Simulation summary

r²SCAN+D4 predicts that germanium(II) telluride [Cmc2_1] has an average volume per atom of 34.1 Å³/atom. Measurements on GeTe (Fm-3m) find a volume of 27.16 Å³/atom (diffraction).
DFT-r2SCAN gives LiGa2Al [P4/mmm] an intermediate-to-maximum principal plasma frequency ratio of 1, a solar absorption efficiency of a flat surface of 19 %, a daylight transmittance at a film thickness of 10 nm of 9 %, a −Re(ε)/Im(ε) at a wavelength of 250 nm of 2.78, an optical reflectance for 250 nm light of 81 % and a reflectance contrast between polarisations at 250 nm of 6 points.
DFT-r2SCAN gives the (101) surface of In4B9Se9 [P-1] (remark: perhaps lowered by a distortion) a γ_surf of 0.10 J m-2.
r²SCAN+rVV10 gives Li2ThAs2 [P-3m1] a formation enthalpy of -1.19 eV atom⁻¹.
r²SCAN+rVV10 gives Cd2AsI [P3m1] a volumetric mass density of 5.36 g/cm3, an E_hull (compound itself excluded from the hull) of 73 meV per atom and a cohesive energy per atom of 2.09 eV atom⁻¹.
r²SCAN's bands fitted to HSE06's (with spin-orbit coupling) predicts that half-Heusler TaCoSn (temperature: 300, bands: hse06, carriers: holes, doping: 19) has a HSE06+SOC band gap of the bands used of 1.44 eV.
DFT-r2SCAN predicts that a Sc2H2S(10-10) slab [P6_3/mmc] (differently terminated) has a γ_surf of 1.73 J m-2.
DFT-r2SCAN gives Mo3AlGe5 [C2] a total magnetic moment per atom of 0.00 μ_B/atom.